NbW [I41/amd, No. 141]; DFT (PBE); ΔH_f -0.05 eV atom⁻¹
MgO [P42/mnm, No. 136]; SevenNet-0 (machine-learned potential); bulk modulus B_0 102 GPa; vs expt.: MgO (phase not stated): bulk modulus 163.9 GPa (single crystal, 173 K, from single-crystal elastic constants)
YSc3Ni4Sb4 [P-43m, No. 215], at 12 GPa; HSEsol; theoretical band gap 0.44 eV
B2 YZn [Pm-3m, No. 221], -2% biaxial strain in the (111) plane; DFT-LDA; volume 20.4 Å³ per atom; vs expt.: unstrained YZn (Pm-3m): volume 22.90 Å³/atom (diffraction)
SnGe [Pmma]; DFT (PBE); a 4.371 Å; cell parameter along the b axis 4.393 Å; unit-cell edge length c 6.244 Å; mass density 5.300 g/cc; mean nearest-neighbour (NN) spacing 2.633 Å; shortest Sn–X distance (X any atom) 2.687 Å
LiLaV2O7 [I-4m2, No. 119]; AM05 (remark: doubtful: the gap is so narrow that the bands may be inverted); CBM effective mass 0.41 m0
2H-MoTe2 [P63/mmc], +1% biaxial strain in the (0001) plane; DFT-LDA; theoretical lowest direct bandgap 0.946 eV; vs expt.: MoTe2 (P63/mmc): smallest direct gap 1.06 eV (roughly, as the A exciton's energy, at an unstated temperature, by spectroscopic ellipsometry, on exfoliated multilayer flakes)
TaNbMo2Ir4Si4 [Pm]; DFT (PBE); magnetization M 0.09 μB per atom
MoRu [P-6m2, No. 187], at 7.5 GPa; vdW-DF-cx; volume 14.0 Å³ per atom
TaWMo2P4 [Pmm2, No. 25]; MACE-MPA-0 (machine-learned potential); Hill shear modulus 137.2 GPa; Young's modulus (Voigt–Reuss–Hill average) 346.4 GPa
InGaAlN3 [P3m1, No. 156]; DFT (PBE); c33 343.2 GPa; c44 66.98 GPa; Voigt-Reuss-Hill Poisson ratio ν_VRH 0.278; empirically estimated Vickers hardness 12.28 GPa; isotropic aggregate V_P 6.930 km s⁻¹; transverse acoustic velocity v_T in polycrystalline form 3.846 km s⁻¹
CdSiMoO6 [P312, No. 149], +2.4% uniaxial strain along [1-100]; BLYP; volume 12.2 Å³ per atom
Li2BC2 [I4/mmm, No. 139]; PET-MAD-S 1.6 (machine-learned potential); ΔH_f 0.70 eV atom⁻¹
Y2Sc3Ga2N7 [Imm2]; DFT (PBE); volume 12.1 Å³ per atom
Ba2BiTaO6 [I4/m, No. 87], on the lattice of Sr2BiTaO6; DFT-LDA; mean nearest-neighbour (NN) spacing 2.126 Å; mean Ba-site bond distance (CN = 4) 2.646 Å
CrFe4B2Si [I4/mcm, No. 140]; DFT (PBEsol); D(E) averaged from about 0.4 eV below to about 0.4 eV above E_F 0.966 states/eV per atom; spin polarization near E_F -15.05 %; maximum site-projected spin moment 1.329 μB